PBE gives WO3 (space group #63) a computed largest energy gap near the Fermi level of 1.347 eV and a computed energy of the lowest unoccupied state relative to the highest occupied state of 1.347 eV. Experimentally, WO3 (phase not stated) has a band gap of 2.7 eV (indirect, approximate).
PBE gives Rh3Co2Al5 (space group #12) a volume of 13 Å^3/atom.
LDA gives a two-dimensional crystal of rhombohedral BN (N = 3 layers) (remark: doubtful) an ionisation energy of 5.8 eV.
PBEsol predicts that neutral Li in an interstitial position in 4H-Ge (32 atoms per supercell) has a computed energy of the lowest unoccupied state relative to the highest occupied state of 0.000 eV.
PBE+rVV10L predicts that the (10-10) surface of hcp Ru (space group P63/mmc) (7.0 Å film) (remark: doubtful: it includes the strain energy of another functional's geometry) has a specific surface energy of 3.4 J m⁻².
HSE06 predicts that Mo4SSe7 (space group #156) has a computed largest energy gap near the Fermi level of 1.069 eV and a computed energy of the lowest unoccupied state relative to the highest occupied state of 1.069 eV.
PBEsol predicts that alpha-PbO2-type GeO2(001) (space group #60) (9.7 Å thick) (remark: doubtful: it includes the strain energy of another functional's geometry) has a specific surface energy of 1.4 J m⁻².
PBE predicts that a neutral O vacancy in rutile TiO2 (space group P42/mnm) (24-atom cell) has an average displacement of first-nearest-neighbor atoms away from the defect site of 0.329 Å and a maximum displacement of a host atom from its unrelaxed position of 0.394 Å.
PBE0@PBE predicts that Al2PAs(010) (space group #8) (11.9 Å thick) has a computed bandgap of 2.5 eV.
revPBE predicts that a (11-20)-oriented surface of breithauptite (NiSb) (space group #194) (7.8 Å thick) has a work function of 4.6 eV.
LDA gives InGaAlAs3(11-20) (space group #156) (6.1 Å thick) a mean NN distance of 2.457 Å, a slab thickness between the outermost nuclei of 4.813 Å and a separation of the closest pair of atoms of 2.414 Å.
r²SCAN gives Ti substituting for Sc (site 1 of 2) in ScAuSi (space group P-6m2) (12.5% Ti) a unit cell dimension a of 4.210 Å, a c-axis length of 6.834 Å, an average nearest-neighbor distance at the 14-coordinate dopant site of 3.027 Å and a relative change in volume per atom of -1.066 %.
PET-OMat-S (machine-learned potential) predicts that MnP-type PdGe (space group Pnma) has an enthalpy of formation of -0.4 eV atom⁻¹.
PBEsol gives WCuAl4(110) (space group #67) (9.0 Å thick) a D(E) averaged from about 0.2 eV below to about 0.2 eV above E_F of 0.500 states/eV per atom.
HSE06@PBE predicts that the (11-20) surface of MgZn2O3 (space group P3m1) (9.7 Å film) has a computed lowest direct bandgap of 3.382 eV. As measured, MgZn2O3 (alloy, P63mc) has a band gap of 3.99 eV (film, optical transmission).
PBE predicts that Al2Cu (space group #164) has a D(E) averaged from about 0.4 eV below to about 0.4 eV above E_F of 0.270 states/eV per atom.